First-principles data

Experiment gives GaLaO3 (Pnma) a volume of 11.78 Å³/atom (diffraction). When GaLaO3 in #74 is calculated with DFT (r2SCAN), the mean atomic volume is 12 Å³ per atom. We ran r2SCAN+rVV10 on Ba8Ge8H3 in #35 and found that its mean atomic volume is 28 Å³ per atom. We ran DFT (r2SCAN) on Ni2SrSi2 in #139 and found that its mean atomic volume is 17 Å³ per atom. When ZnTlAsS3 in #64 is calculated with r2SCAN+rVV10, the mean atomic volume is 23 Å³ per atom. We ran DFT (r2SCAN) on AgSc3O in #221 and found that its mean atomic volume is 17 Å³ per atom. We ran DFT (PBEsol) on Sc2Pd2Pb in P4/mbm and found that its mean atomic volume is 19 Å³ per atom. When rhombohedral GdOF is calculated with DFT (r2SCAN), the mean atomic volume is 14 Å³ per atom. When Ni2SbTe in #187 is calculated with DFT (r2SCAN), the mean atomic volume is 18 Å³ per atom. When CuBe2AlTe4 in P-42m is calculated with r2SCAN+rVV10, the mean atomic volume is 25 Å³ per atom. We ran DFT (r2SCAN) on ScGdCBr in #160 and found that its mean atomic volume is 19 Å³ per atom. When BeCdSiSe4 in #82 is calculated with DFT (r2SCAN), the mean atomic volume is 24 Å³ per atom. We ran DFT (r2SCAN) on Al2As2O7 in #8 (NM calculation) and found that its mean atomic volume is 11 Å³ per atom.